Benchmark for monoclinic FeC2O4·2H2O

Volume
- calculated, r2SCAN+rVV10: 9.06 Å³/atom
- calculated, r²SCAN: 9.7 Å³/atom
- calculated, r2SCAN+U+rVV10: 9.11 Å³/atom
- expt.: 9.96 Å³/atom (diffraction)
- expt.: 9.97 Å³/atom (293 K, diffraction)